Crystal & Space group & Functional & Cell volume per atom [Å³ per atom] & lab value \\
\hline
SrCuN (strontium copper nitride) & I4/mmm, no. 139 & hybrid DFT (HSE06) & 18.5 & SrCuN (Pnma): volume = 17.92 Å³/atom (diffraction) \\
Ba3PtS5 (barium platinum sulfide) & P63/mcm, no. 193 & r²SCAN+rVV10 & 25.5 & - \\
TaRh2 intermetallic & Pnma, no. 62 & DFT (r2SCAN) & 15.1 & - \\
MnRh3Ti2Te3 & Imm2 & DFT (r2SCAN) & 19.5 & - \\
CaCo2P2 (calcium cobalt phosphide) & I4/mmm, no. 139 & DFT-PBE & 14.2 & - \\
C3S2Cl4 & P21/m, no. 11 & r²SCAN+D4 & 20.7 & - \\
Au2Cs2ICl5 & I4mm, no. 107 & r²SCAN+rVV10 & 31.6 & - \\
LaOs2Si2 (lanthanum osmium silicide) & I4/mmm, no. 139 & DFT-PBE & 18.0 & - \\
Ba3Sb (barium antimonide) & Pm-3m, no. 221 & DFT-PBE & 42.0 & - \\
BaMgPb intermetallic & P4/nmm, no. 129 & DFT (r2SCAN) & 34.2 & - \\
chalcopyrite AlAgTe2 & - & hybrid DFT (HSE06) & 30.8 & volume = 29.31 Å³/atom (diffraction) \\
Cs2HgSn intermetallic & C2, no. 5 & DFT (r2SCAN) & 49.3 & - \\
cubic double perovskite NbCrSr2O6 & - & r²SCAN+U & 12.3 & - \\
Mn2ZrSn intermetallic & Fm-3m, no. 225 & DFT (r2SCAN) & 17.7 & - \\
TaCsB2O6 & Pmn21, no. 31 & r²SCAN+rVV10 & 14.4 & volume = 14.41 Å³/atom (diffraction) \\
Na2MnFeO4 (sodium manganese iron oxide) & P2/c, no. 13 & DFT (r2SCAN) & 10.5 & - \\
Hf2BTe & P63/mmc, no. 194 & DFT (r2SCAN) & 18.7 & - \\
Ag3TaS4 (silver tantalum sulfide) & Pmn21, no. 31 & DFT (r2SCAN) & 23.4 & - \\
CsFe2OCl5 & P4/mmm & r²SCAN+U+rVV10 & 23.2 & - \\
KMo2F7 (potassium molybdenum fluoride) & I4/mmm, no. 139 & r²SCAN+U & 13.5 & - \\
Cs2AgAuCl6 & P21 & r²SCAN+rVV10 & 30.2 & Cs2AgAuCl6 (Fm-3m): volume = 28.53 Å³/atom (diffraction) \\
Sc2RuBe2 intermetallic & P4/mbm, no. 127 & DFT (LDA) & 14.0 & - \\
MgNb3Ni2B4 (magnesium niobium nickel boride) & Pmmm, no. 47 & DFT-PBE & 11.6 & - \\
CaCdS2 (calcium cadmium sulfide) & P3m1, no. 156 & HSEsol & 24.0 & - \\